When HfLi2P2 (space group P-3m1) is calculated with r2SCAN meta-GGA, the calculated band gap is 0.00 eV.
We ran HSE06 hybrid DFT on TiNa2TeO6 (space group R3) and found that its calculated band gap is 4.47 eV.
We ran r2SCAN meta-GGA on BaFeF5 (space group Cm) and found that its calculated band gap is 2.28 eV.
We ran r²SCAN+rVV10 on Lu5CsSe8 (space group C2/m) and found that its calculated band gap is 1.61 eV.
When Na2CO3 (space group C2/m) is calculated with DFT (PBE), the calculated band gap is 3.84 eV.
We ran r2SCAN meta-GGA on Au2Gd (space group Imma) and found that its calculated band gap is 0.00 eV.
We ran HSE06 hybrid DFT on Nb3Sb2Te5 (space group I-43m) and found that its calculated band gap is 1.26 eV.
When Ba3SrTa2O9 (space group P-3m1) is calculated with HSE06 hybrid DFT, the calculated band gap is 4.97 eV.
We ran HSE06 hybrid DFT on AgCsBr2 (space group I-4m2) and found that its calculated band gap is 3.71 eV.
When TlNa2SbTe4 (space group I-42m) is calculated with r²SCAN+rVV10, the calculated band gap is 0.51 eV.
We ran r²SCANh on Zn2Ti3O8 (space group P4332) and found that its calculated band gap is 4.11 eV.
We ran HSEsol on HgTl2SiTe4 (space group I-42m) and found that its calculated band gap is 0.81 eV.
When PdCuAsS2 (space group Cmc21) is calculated with DFT (PBE), the calculated band gap is 0.00 eV.
When TiNi2Al4Si3 (space group I4/mmm) is calculated with DFT (PBE), the calculated band gap is 0.00 eV.
When MoLi3Cl6 (space group R3m) is calculated with r²SCAN+D4, the calculated band gap is 2.53 eV.
We ran DFT (PBE) on Sr2LaBi2F13 (space group Cm) (no spin) and found that its calculated band gap is 4.62 eV.
We ran DFT (PBE) on VTiN2 (space group R-3m) and found that its calculated band gap is 0.00 eV.
When BiSeI (Pnma) is measured, the optical gap is 1.28 eV (optical absorption). When BiSeI (space group Pnma) is calculated with HSE06+D3, the calculated band gap is 2.14 eV.
Measurements on AgSbSe2 (Fm-3m) find a band gap of 0.58 eV (298 K). When AgSbSe2 (space group P-3m1) is calculated with HSEsol, the calculated band gap is 0.30 eV.
We ran r²SCANh on ZnHgS2 (space group R3m) and found that its calculated band gap is 1.37 eV.
We ran DFT (PBE) on AlCa3N3 (space group C2/m) and found that its calculated band gap is 1.75 eV.
When Si2H6IBr (space group P21) is calculated with r²SCAN+D4, the calculated band gap is 4.75 eV.
As measured, Hg2GeSe4 (I-4) has a band gap of 1.17 eV (powder, UV-vis diffuse reflectance). When Hg2GeSe4 (space group I-4) is calculated with HSEsol, the calculated band gap is 1.21 eV.
When AlMg2SbN4 (space group Pc) is calculated with HSE06 hybrid DFT, the calculated band gap is 3.41 eV.